VTiSi4 [F222], 3 GPa by r2SCAN meta-GGA => V/N 13.0 Å^3/atom
NbZr3C4 [R-3m] by GGA-PBE => V/N 12.6 Å^3/atom
Zn5S2Se2Te [I-4m2], uniaxial strain ε = +3% along [001] by GGA-PBEsol (remark: without LO-TO splitting) => highest-frequency Γ mode without LO–TO splitting 303 1/cm
Sb4S3Te3 [C2/m] by SevenNet-0+D3(BJ) (machine-learned potential) => bulk modulus B 34 GPa
GaB2N3 [Imm2] by GGA-PBEsol => static dielectric constant 9.2
M'-LuTaO4 [P2/c], +2% biaxial strain in the (001) plane by GGA-PBEsol => energy relative to the unstrained structure 6.391 meV/atom, ⟨σ∥⟩ (tension positive) 4.319 GPa
SnSiGe2 [I-42d] by GGA-PBEsol => a-axis length 5.823 Å, lattice constant c 11.55 Å, calculated density 4.950 g/cc, nearest-neighbor distance averaged over all atoms 2.463 Å, shortest Sn nearest-neighbour distance 2.634 Å, longest Sn bond length in the first coordination shell 2.634 Å
RuKCsF6 [F-43m] by GGA-PBE => V/N 20.5 Å^3/atom
PtSe, nanosheet by LDA+SOC => average DOS within approximately ±0.2 eV of the Fermi level 0.597 states/eV per atom
Ga7Te10 [R32] by GGA-PBE => a-axis length 14.73 Å, lattice constant c 18.18 Å, calculated density 5.142 g/cc, nearest-neighbor distance averaged over all atoms 2.636 Å [measured: a = 14.323, c = 17.855 Å (diffraction)]
B3N2P [Imm2], uniaxial strain ε = -0.8% along [100] by DFT-LDA => V/N 7.5 Å^3/atom
Fe8Mn4GeSi3 [R3m] by GGA-PBE => V/N 11.1 Å^3/atom